[GGA-PBE] orthorhombic perovskite NdCoO3 (remark: 4f moments left out): net moment = 0.00 μB per atom
[GGA-PBE] BaSn(BO3)2 (space group R-3): density = 4.66 g/cm³, energy above competing phases = -12 meV/atom, cohesive energy = 6.02 eV/atom
[r2SCAN+rVV10] La2O2Cl (space group P4/nmm): lowest plasma frequency of any direction = 0.13 eV, highest plasma frequency of any direction = 1.99 eV, root-mean-square Fermi velocity = 3.10 10⁵ m/s, resistivity times mean free path = 58.6 10⁻¹⁶ Ω m², resistivity times mean free path, along the best axis = 39.1 10⁻¹⁶ Ω m², spin polarisation of the current, negative for the minority spin = 0.0 %
[r²SCAN] CuMn(TeO3)2 (space group P21/c): density = 6.19 g/cm³, energy above competing phases = 80 meV/atom, cohesive energy = 4.05 eV/atom
[r²SCAN] MgCoNi (space group Imma): density = 5.96 g/cm³, energy above competing phases = 29 meV/atom, cohesive energy = 3.76 eV/atom, states at Fermi level = 0.52 per eV per atom
[GGA-PBE] FeCo3 (space group Pm-3m): largest atomic moment = 2.62 μB, magnetisation = 1.94 T, size of the spin polarisation at Fermi level = 67 %, lead of parallel spins over the best other order = 92 meV per magnetic atom
[G0W0 with the Bethe-Salpeter equation (from r2SCAN)] SrO (space group Cm) (remark: estimated for the indirect exciton, with the direct one at 2.14 eV): calculated optical gap by G0W0 and the Bethe-Salpeter equation = 2.00 eV [measured: SrO (Fm-3m): band gap = 6.0 eV]
[r2SCAN+U] SrCoO2 (space group I-42d): largest atomic moment = 2.47 μB, magnetisation = 0.00 T, lead of parallel spins over the best other order = -12.5 meV per magnetic atom
[r2SCAN+U with spin-orbit coupling] FeMoF6 (space group P2/c): canting angle = 0.48 °, weak moment per magnetic atom = 0.036 μB
[HSE] Li2Mn3Zn2As4 (space group I-42m): calculated least direct gap = 1.56 eV
[GGA-PBEsol] Mg3Zn7Te10 (space group P-4m2): volume = 29.5 Å³ per atom
[GGA-PBE] RbLaO2 (space group R-3m): volume = 20.2 Å³ per atom [measured: volume = 19.82 Å³/atom (diffraction)]